DFT results

[HISS] TiNi5P (space group P4/mmm): density of electronic states g(E) within roughly 0.2 eV on either side of the Fermi level = 0.306 states/eV per atom
[HSE] tetragonal Rb2CrF5 (space group P4/mmm): average volume per atom = 19 Å³/atom [experimental value: Rb2CrF5 (Pnma): volume = 16.11 Å³/atom (diffraction)]
[GFN1-xTB (tight binding)] monoclinic Si7C (space group Pm): lowest optical phonon frequency at Γ (imaginary shown as negative) = 92.13 cm⁻¹
[HSE] monoclinic CdZn3S3Te (space group Cm), -1.5% uniaxial strain along [100]: distance from tellurium to the furthest atom in its first coordination sphere = 2.707 Å, mean transverse strain ε_trans = 0.490 %
[MACE-MPA-0 (machine-learned potential)] Mg3CuNi2In3 (space group P-62m): average volume per atom = 18 Å³/atom
[WC] trigonal LaYCu2S4 (space group P-3m1): average volume per atom = 27 Å³/atom
[HSE] Cd3SbBr3 (space group Pm): lattice parameter a = 7.529 Å, b-axis lattice constant = 4.714 Å, crystal density = 4.268 g/cc, average distance from each atom to its closest neighbor = 2.707 Å, β (conventional cell) = 94.28 deg, avg. distance from Br to its 2 NNs = 2.757 Å
[HSE] rhombohedral Sc2PbSb (space group R-3m): theoretical bandgap = 0.0 eV
[r²SCAN] orthorhombic Hf2ZrVN4 (space group Pmmm): magnetic moment = 0.3 μ_B/atom
[GGA-PBEsol] VIr5 (space group Cmmm): average volume per atom = 14 Å³/atom
[HSE] InGa2P2Sb (space group Imm2), -2.25% uniaxial strain along [010] (remark: without LO-TO splitting): ω_max(Γ) = 346 cm⁻¹
[MACE-MPA-0 (machine-learned potential)] zincblende CuO, -1.2% uniaxial strain along [110]: E(ε) − E(0) = 0.130 meV atom⁻¹, applied uniaxial stress (σ > 0 for tension) = -0.327 GPa